## Cs2AgSbTe4 (Fddd)
r2SCAN+rVV10 results
computed E_g^dir: 0.10 eV

## TaO (tantalum monoxide) (Pm-3m)
DFT (PBEsol) results
net magnetic moment μ: 0.00 μ_B/atom

## Rh2TlAs2 (I4/mmm), face: (0 0 1)
DFT (r2SCAN) results
{001} Wulff area fraction: 68 %

## Li2HgSn2F12(100) slab (Cmm2)
r2SCAN+rVV10 results
surface formation energy: 0.35 J m⁻²

## PaSiSe (Pnma)
DFT (r2SCAN) results
enthalpy of formation: -0.99 eV atom⁻¹

## MgZnSe2 (Pna21)
r2SCAN+rVV10 results
shear elastic modulus: 21 GPa
modulus of elasticity: 57 GPa

## KPa2ScP4(0001) slab (R-3m), differently terminated
DFT (r2SCAN) results
surface formation energy: 0.79 J m⁻²

## InAlSe2 (I4/mcm)
hybrid DFT (HSE06) results
computed E_g^dir: 0.32 eV

## KGd2H2S2 (R-3m), (01-18) surface
DFT (r2SCAN) results
work function Φ: 2.28 eV

## Ni6CdZnB4(001) slab (C2/m)
PET-MAD, on structures that it relaxed and DFT didn't results
remark: on (001), next to Cd and Ni
E_ads(dissociated H2, adjacent fragments, MLIP//MLIP): 0.02 eV

## BPH (Cm)
DFT (r2SCAN) results
enthalpy of formation: -0.29 eV atom⁻¹

## Mo4SbTe7 (C2/m)
r2SCAN+rVV10 results
crystallographic density D_x: 7.72 g/cm3
energy relative to competing phases: 65 meV atom⁻¹
cohesive energy of the solid: 3.87 eV atom⁻¹
density of states at the Fermi level: 0.27 per eV per atom

## CuBe3AlO5 (R3m)
DFT (r2SCAN) results
crystallographic density D_x: 4.10 g/cm3
energy relative to competing phases: 5 meV atom⁻¹
cohesive energy of the solid: 6.01 eV atom⁻¹

## Ba3AlO3NH2 (Pnma), (011) surface
r2SCAN+rVV10 results
remark: about 0.5 eV less on a face of like energy
semilocal ionization energy: 3.17 eV
electron affinity at the semilocal level: -0.50 eV

## BaTa2O6 (barium metatantalate) (Pmma)
DFT (r2SCAN) results
formation energy of a surface O vacancy: 6.14 eV

## Li2VF6 (P42/mnm)
r2SCAN+rVV10 results
bulk elastic modulus: 62 GPa

## Zn3SnAs2Te2 (P-4m2)
r2SCAN+rVV10 results
bulk elastic modulus: 59 GPa

## Ag2S (silver sulfide) (Cmcm)
r2SCANh results
cell volume per atom: 20.6 Å^3/atom
expt.: Ag2S (P21/c): volume 18.90 Å³/atom (diffraction)

## CsNdS2 (P63/mmc)
DFT (r2SCAN) results
remark: 4f moments left out
net magnetic moment μ: 0.00 μ_B/atom

## KNa5As2 (Immm)
hybrid DFT (HSE06) results
computed E_g^dir: 0.31 eV

## AgVF6 (P21/c)
DFT (r2SCAN) results
net magnetic moment μ: 0.00 μ_B/atom

## CsPrTeCl2 (Pnma)
hybrid DFT (HSE06) results
remark: 4f levels left out
computed energy band gap: 2.62 eV

## ZnWN2 (P63/mmc)
DFT (r2SCAN) results
cell volume per atom: 11.4 Å^3/atom

## Zr10NiSnSb4 (I422)
DFT (r2SCAN) results
enthalpy of formation: -0.70 eV atom⁻¹